PET-OMAD-S (machine-learned potential) gives Hf2CN (C2/m) (C2/m order) a formation energy of -1.4 eV/atom.
MACE-MPA-0 (machine-learned potential) predicts that Co1 Mo1 Ni1 (I4mm, tetragonal) has a volume of 13 Å³/atom.
DFT-PBEsol predicts that ScPb2TaO6 (Amm2) (-1% uniaxial strain along [001]) (remark: without LO-TO splitting) has a highest zone-center phonon of 738 cm-1. Experiment gives unstrained ScPb2TaO6 (Fm-3m) a highest zone-centre phonon of 823 cm⁻¹ (single crystal, Raman scattering).
DFT (r2SCAN) gives Mo7 N8 W1 (P-6m2, hexagonal) (-3% [1-100] uniaxial strain) (remark: doubtful: the average over energy may be far from the value at the Fermi level itself, and can even change the other way) a density of states within about 0.4 eV of the Fermi level of 0.354 states/eV per atom.
rSCAN gives Al3 As2 P1 (Cmc2_1, orthorhombic) (+1.5% [010] uniaxial strain) a hole mass (harmonic mean over directions) of 0.367 m_e, an energy relative to the unstrained cell of 1.912 meV/atom and a uniaxial stress, positive in tension of 1.867 GPa.
DFT-PBEsol gives HfZr3S8 (P-43m) a density of 4.921 g/cm³, a mean distance to the nearest neighbour of 2.520 Å, a lattice constant a of 6.207 Å and a mean distance from the S site to its 2 nearest neighbours of 2.595 Å.
DFT (r2SCAN) predicts that As2 Ge1 Mg1 (R-3m, rhombohedral) has a computed band gap of 0.0 eV.
DFT-PBE gives InCu7O4 (C2/m) a computed band gap of 0.5 eV.
rVV10 gives Cr1 Mo3 O12 (Pm, monoclinic) (+0.5% [010] uniaxial strain) (remark: doubtful: the k-points may have missed a band edge, or a crossing of bands) an electron effective mass of 1.65 m_e.
optB88-vdW predicts that Cd1 S1 Se2 Zn2 (Cm, monoclinic) (+1% [100] uniaxial strain) has a computed smallest direct gap of 0.819 eV.
DFT (LDA) predicts that Mo1 Nb1 S4 (P-6m2, hexagonal) ((0001)-plane biaxial strain: +3%, cell clamped out of plane) has a density of states at the Fermi level of 0.466 states/eV per atom, an energy relative to the unstrained cell of 25.33 meV/atom and a mean in-plane stress, positive in tension of 7.417 GPa.
DFT-PBE predicts that Ga2 In2 Se1 Te3 (Fmm2, orthorhombic) (remark: doubtful) has a lowest optical phonon at the zone centre (negative if imaginary) of -61.72 cm⁻¹.
DFT-PBE predicts that Mo1 N2 Ti1 (P-6m2, hexagonal) has a density of states within about 0.2 eV of the Fermi level of 0.580 states/eV per atom and a mean Fermi velocity of 2.483 10⁵ m/s.
HSE03 gives Mg2 Pb3 Se5 (I4/mmm, tetragonal) (+0.8% [100] uniaxial strain) a computed band gap of 1.0 eV.
DFT-PBE predicts that Hf4WC5 (R-3m) has a density of states within about 0.2 eV of the Fermi level of 0.200 states/eV per atom.
vdW-DF-cx gives Mo1 O9 W2 (Cmmm, orthorhombic) (remark: without LO-TO splitting) a highest zone-center phonon of 967 cm-1.
PBE+D3(BJ) gives Ga1 In1 O6 Zn3 (R3m, rhombohedral) a computed smallest direct gap of 0.938 eV.
DFT-PBE gives Hf1 O8 Si2 Zr1 (I-4m2, tetragonal) (biaxial ε∥ = +1.6%, (001) plane) a volume of 11 Å³/atom.
DFT-PBE gives Li7 Nb1 O6 (R3, rhombohedral) (biaxial ε∥ = -2%, (0001) plane) a hole mass (harmonic mean over directions) of 1.221 m_e.
DFT (r2SCAN) predicts that Co4 Ge1 Si3 (R3, rhombohedral) (biaxial ε∥ = +0.75%, (0001) plane) has a strain normal to the (0001) plane of -0.549 %.
DFT-PBEsol predicts that SrPbHf2O6 (P4/mmm) (remark: doubtful) has a hole mass (harmonic mean over directions) of 1.502 m_e.
PBE+D3(BJ) predicts that hexagonal CdTe has a lowest optical phonon at the zone centre (negative if imaginary) of 21.90 cm⁻¹.
PET-OMat-S (machine-learned potential) predicts that β-quartz SiO2 (-0.75% [1-100] uniaxial strain) has an energy relative to the unstrained cell of 0.297 meV/atom and a uniaxial stress, positive in tension of -0.916 GPa.
DFT-PBEsol gives Hf1 O4 Sn1 (Pnc2, orthorhombic) an electron effective mass of 0.42 m_e.